r²SCAN gives Ti<sub>6</sub>SiN<sub>4</sub> (space group Cmcm) a magnetic moment of 0.0 μB per atom.

r²SCAN predicts that BaSbO<sub>3</sub> (space group R-3) has a theoretical band gap of 1.1 eV. Experimentally, BaSbO3 (breathing-distorted cubic perovskite, Fm-3m) has a smallest direct gap of 2.54 eV (powder, 300 K, diffuse reflectance spectroscopy).

isotropic Eliashberg theory in r2SCAN predicts that LiCu (space group R-3m) (spin-orbit: if heavy) has a superconducting temperature by isotropic Eliashberg theory of 0.3 K.

r2SCAN+rVV10 predicts that Al₂BiIP₂S₈Se₄Sn₃ (space group P1, no. 1) has a formation energy of -0.5 eV per atom.

r²SCAN gives a (321) slab of Mo<sub>2</sub>Si (space group I4/mcm) a surface energy of 2.7 J/m².

r2SCAN+rVV10 gives AgTiO(AsO<sub>4</sub>) (space group Pna2<sub>1</sub>) a magnetic moment of 0.0 μB per atom.

HSE06 predicts that Li2InPO2N2 (space group Pmn21) has a volume of 11 Å³ per atom.

optB86b-vdW gives LaBiTe<sub>3</sub> (space group R3m) a magnetic moment of 0.0 μB per atom.